1. TaNb₃N₄ (P3m1, no. 156), pressurized to 3 GPa: PET-OMAD-S (machine-learned potential) volume 11 Å³/atom
2. C-type lutetium disilicate, (001) in-plane biaxial strain of +2%: PBE mean electron mass 0.47 m_e
3. WHfSe2Te2 (P-6m2): PBE+D3(BJ) volume 23 Å³/atom
4. TiGePTe₂, 2D form, biaxial strain ε_∥ = +2%: r²SCAN density of states within about 0.2 eV of the Fermi level 0.366 states/eV per atom
5. Na₂VO₃ (Pnma, no. 62): PBE+U net moment 0.2 μB/atom
6. YScN₂ (C2/m, no. 12), R3̄m ordered phase: PBEsol energy relative to the C2/m order -9.433 meV/atom
7. Li3CuO3 (P42/mnm), -3% biaxial strain in the (001) plane: PBE (remark: doubtful) computed smallest direct gap 1.162 eV
8. germanium(II) telluride, 2D form, biaxial strain ε_∥ = -1%: PBEsol electron affinity 3.5 eV
9. Pt₂Si₃ (P6₃/mmc, no. 194), uniaxial strain ∥ [11̄00]: +1%: PBE lattice constant a 3.961 Å, lattice constant c 12.08 Å, density 9.684 g/cm³, mean distance to the nearest neighbour 2.477 Å, shortest distance from Pt to its first shell of neighbours 2.434 Å, longest distance from Pt to its first shell of neighbours 2.731 Å; vs expt.: Pt2Si3 (P63/mmc): a = 3.841, c = 11.924 Å (film, X-ray diffraction)
10. TiCo (Pm-3m), -4.5% biaxial strain in the (001) plane: PBEsol (remark: doubtful) density of states within about 0.2 eV of the Fermi level 1.287 states/eV per atom, mean Fermi velocity 2.956 10⁵ m/s, energy relative to the unstrained cell 20.49 meV/atom, mean in-plane stress, positive in tension -4.899 GPa
11. HfZrV₂O₈ (C222, no. 21): PBEsol volume 12 Å³/atom
12. w-boron nitride, uniaxial strain ∥ [0001]: -1%: non-SCC DFTB (tight binding) energy relative to the unstrained cell 1.470 meV/atom, uniaxial stress, positive in tension -7.548 GPa
13. MgBiSbSe₄ (C2/m, no. 12), uniaxial strain ∥ [100]: -1%: PBEsol (remark: doubtful: the differences between the cells may be largely numerical noise or rounding) mean electron mass 0.28 m_e
14. NaBiF₂Br₂ (P4mm, no. 99): PBE0 computed smallest direct gap 3.179 eV
15. MoOs₂Al (Fm3̄m, no. 225): LDA bulk modulus 311 GPa
16. Ga₅P₂As₃ (Cm, no. 8), uniaxial strain ∥ [100]: +3%: PBEsol mean electron mass 0.05 m_e